We ran HSE06@PBE on a 2D sheet of gallium(II) sulfide (GaS) (cell parameters taken from GaSe) and found that its computed bandgap is 2.5 eV.
We ran r2SCAN+rVV10 on hexagonal GaInO3 (space group P6_3/mmc) (uniaxial [0001] strain of +3%) and found that its computed bandgap is 2.1 eV. As measured, unstrained GaInO3 (β-Ga2O3 type, C2/m) has a band gap of 3.3 eV (approximate).
We ran HSE06@PBE on antifluorite potassium selenide ((001)-plane biaxial strain: +3%, cell clamped out of plane) and found that its computed bandgap is 2.9 eV.
We ran GGA-PBEsol on Hg5S2SeTe2 (space group I4mm) and found that its computed bandgap is 0.0 eV.
When LiPSe2 (space group Cc) (ε_biax = +2.4% in the (100) plane) is calculated with GW (G₀W₀@PBE), the computed bandgap is 1.9 eV.
When Sr2TiSnO6 (space group I4/m) (-1.5% biaxial strain in the (100) plane) is calculated with WC, the computed bandgap is 3.2 eV.
We ran r²SCAN on Sn2GeSi (space group R3m) (remark: doubtful: the gap is so narrow that the bands may be crossed or inverted) and found that its computed bandgap is 0.1 eV.
We ran HSE06@PBE on β-cristobalite silica (space group Fd-3m) (uniaxial [111] strain of +1.2%) and found that its computed bandgap is 7.1 eV. Measurements on unstrained SiO2 (hexagonal, P3121) find a band gap of 8.9 eV (direct).
When Al3GaN4 (space group P-43m) is calculated with AM05, the computed bandgap is 3.3 eV. Measurements on Al0.75Ga0.25N (alloy, wurtzite, P63mc) find a band gap of 5.25 eV (film, 300 K, deep-UV photoluminescence).
We ran GGA-PBEsol on a 2D sheet of GaIn4AlSe6 and found that its computed bandgap is 1.4 eV.
We ran PBE+D3(BJ) on Sn3AgAu (space group C2) (shear strain of +1.2% between the [001] and [010] directions) and found that its computed bandgap is 0.0 eV.
When niobium oxytrichloride (NbOCl3) (space group P-42_1m) (uniaxial [100] strain of +2.4%) is calculated with HSE06@PBE, the computed bandgap is 4.5 eV.
We ran HSE06@PBE on Ta3SbO10 (space group P4mm) and found that its computed bandgap is 3.2 eV.
When WTaTi2N4 (space group P3m1) ((0001)-plane biaxial strain: +3%, cell clamped out of plane) is calculated with GGA-PBEsol, the computed bandgap is 0.0 eV.
When SiGe (space group P-3m1) (ε_biax = +1.2% in the (0001) plane) is calculated with HSE, the computed bandgap is 0.8 eV. In experiments on Si0.5Ge0.5 (alloy, amorphous), the optical gap is 1.43 eV (film, hydrogenated a-Si,Ge:H, about 50 at.% Ge, magnetron sputtered, Tauc plot).
We ran HSE06@PBE on GaBiO3 (space group C2/m) (uniaxial [001] strain of +0.8%) and found that its computed bandgap is 2.7 eV.
When a 2D sheet of PtZrS2Se2 (in-plane εxx = εyy = -0.75%) is calculated with HSE06@PBE, the computed bandgap is 1.2 eV.
When Al2AsP (space group P3m1) is calculated with GW (G₀W₀@PBE), the computed bandgap is 2.3 eV.
When MoWO6 (space group P4mm) (under uniaxial strain of +1.6% in the [100] direction, other dimensions fixed) is calculated with HSEsol, the computed bandgap is 1.1 eV.
We ran GW (G₀W₀@PBE) on ε-iron monosilicide (space group P2_13) (pressure: 4 GPa) (remark: doubtful: the step to a band edge, which was taken from another method's bands, may not hold here) and found that its computed bandgap is 0.2 eV. Measurements on FeSi (B20, P213) at ambient pressure find a band gap of 0.06 eV (approximate value).
We ran PBE0 on Al3P2As (space group I-4m2) and found that its computed bandgap is 2.9 eV.
We ran GGA-PBE on Ti2LaKO6 (space group P4/mmm) and found that its computed bandgap is 1.8 eV.
When Ba2PrSbO6 (space group Fm-3m) is calculated with GGA-PBEsol, the computed bandgap is 0.0 eV.
When PdPt3Ge2Si2 (space group Pm) (ε_biax = +0.75% in the (010) plane) is calculated with r²SCAN, the computed bandgap is 0.0 eV.
When GaInNSb (space group Pm) is calculated with GGA-PBEsol, the computed bandgap is 0.0 eV.
When c-silicon is calculated with GFN1-xTB (tight binding), the computed bandgap is 0.6 eV. In experiments on it, the band gap is 1.1 eV (diamond cubic).
When AlGaO3 (space group Cm) (uniaxial [001] strain of +1.5%) is calculated with GGA-PBEsol, the computed bandgap is 3.1 eV. When AlGaO3 (alloy, R-3c) is measured, the band gap is 6.45 eV (film, XPS energy-loss onset).
When SnPbAu4P4 (space group Amm2) (pressure: 2 GPa) is calculated with vdW-DF-cx, the computed bandgap is 0.0 eV.
When Zn3Mg2O5 (space group Imm2) ((010)-plane biaxial strain: +3.6%, cell clamped out of plane) is calculated with RPBE, the computed bandgap is 1.5 eV. When Zn0.6Mg0.4O (alloy, wurtzite, P63mc) is measured, the optical gap is 4.35 eV (film, 298 K, direct-gap plot, excitonic edge, barrier layer, optical transmittance).
When NbWO4 (space group Cmmm) (-1.6% uniaxial strain along [100]) is calculated with GGA-PBEsol, the computed bandgap is 0.0 eV.
When Ga3N2P (space group P3m1) (ε_biax = +1.2% in the (0001) plane) is calculated with LDA, the computed bandgap is 0.0 eV.
When AlGaPSb (space group Pmm2) is calculated with HSE06@PBE (remark: doubtful: the step to a band edge, which was taken from another method's bands, may not hold here), the computed bandgap is 0.8 eV.